formula  symmetry  system  theory  result  experiment
ZrSe3  P21/m, No. 11  under biaxial strain of +1% in the (001) plane  r2SCAN+D3(BJ)  lattice parameter a 5.480 angstrom; b-axis length 3.797 angstrom; unit-cell parameter c 9.426 angstrom; volumetric mass density 5.606 g/cm³; average nearest-neighbor distance ⟨d_NN⟩ 2.541 angstrom; shortest Zr nearest-neighbour distance 2.737 angstrom  ZrSe3 (P21/m): a = 5.411, b = 3.749, c = 9.44 Å (on the paper's own axes)
W2ReS2Se4  P3m1, No. 156  -  LDA  electronic density of states near the Fermi level (within about 0.2 eV) 0.273 states/eV per atom  -